Calculated properties

Al4 B14 Ba6 O33 (P-1) by HSEsol => lattice parameter a 6.982 Å, length of lattice vector b 13.819 Å, c 14.614 Å, lattice angle α 86.60 °, β angle 89.13 °, γ 83.62 °
B2 TiFe by optB88-vdW => enthalpy of formation -0.48 eV atom⁻¹ [experiment: formation enthalpy = -45 kJ/mol (at 298 K, by solution calorimetry)]
β-Ge<sub>3</sub>N<sub>4</sub> (P6<sub>3</sub>/m) by r²SCAN-L => V/N 12.4 Å³/atom
A15 V<sub>3</sub>Ge by revTPSS => orientation-averaged shear modulus G 57.8 GPa, Young's modulus of a randomly oriented polycrystal 158 GPa, ν (polycrystalline) 0.370, elastic constant C<sub>11</sub> 281 GPa, elastic constant C<sub>12</sub> 164 GPa, elastic constant C<sub>13</sub> 164 GPa [experiment: C11 = 286.6 GPa (A15, single crystal, 77 K), C12 = 113.3 GPa (A15, single crystal, 77 K)]